| Crystal | Space group | Case | experiment | Theory | Remark | Result |
|---|---|---|---|---|---|---|
| GeSi3 | C2/m, #12 | (100) surface plane, H-passivated thin film, t = 12.7 Å | - | HSE06@PBE | - | ionization energy 5.00 eV |
| Fe2CoNi | Pmmm | (110) surface, 8.2 Å film | - | DFT-PBEsol | doubtful: it includes the strain energy of another functional's geometry | surface energy 2.76 J m-2 |
| HZO (HfZrO4) | Pc, #7 | (010) surface plane, 10.1 Å thick | - | HSE06@PBE | - | computed lowest direct band-gap energy E_dir 5.301 eV |
| alpha-germanium nitride | - | v_Ge^{0} defect (site 1 of 2), 28 atoms/cell | - | DFT (r2SCAN) | doubtful | largest local magnetic moment (spin contribution) 0.791 μB |
| O1-NiO2 | P-3m1 | sheet, 4 layers | - | HSEsol | - | computed energy band gap 2.33 eV |
| MgPbI4 | P-3m1, #164 | v_Pb^{0} defect, 24 atoms/cell | - | PBE+D3 | doubtful | total spin magnetic moment of the cell 0.148 μB; largest local magnetic moment (spin contribution) 0.013 μB |
| Ga3SbS4 | I4/mmm, #139 | - | - | DFT-PBEsol | - | shear modulus (VRH average) 24.95 GPa; VRH Young's modulus 67.13 GPa; single-crystal elastic constant C11 127.1 GPa; single-crystal elastic constant C12 41.55 GPa; single-crystal elastic constant C13 45.98 GPa; single-crystal elastic constant C33 128.9 GPa |
| B1 hafnium carbide | - | - | shear modulus = 195 GPa (room-temperature experiment of Brown et al. 1966), Young's modulus = 410 GPa (reference value at or below room temperature), C11 = 500 GPa, C12 = 114 GPa (B1 NaCl, 298 K), C44 = 180 GPa | DFT (LDA) | - | density of states N(E) averaged over approximately E_F ± 0.4 eV 0.145 states/eV per atom; shear modulus (VRH average) 198.8 GPa; VRH Young's modulus 478.3 GPa; single-crystal elastic constant C11 578.7 GPa; single-crystal elastic constant C12 112.8 GPa; single-crystal elastic constant C44 178.9 GPa |
| Mo2S3Se | Cm | - | - | PBE+D3(BJ) | - | average spacing between neighboring layers 6.128 Å |
| Ca2TeSe | P4/mmm, #123 | - | - | LAK | - | computed energy band gap 2.41 eV |
| RuO2 | P42/mnm | - | formation enthalpy = -1.083 eV/atom (298.15 K, solid-electrolyte emf with measured heat capacities) | DFT-PBE | - | enthalpy of formation -1.01 eV atom⁻¹ |
| Ga2AlAsSb2 | P3m1, #156 | (11-20) surface plane, 8.5 Å thick | - | DFT-PBEsol | - | E_vac − E_CBM 4.10 eV |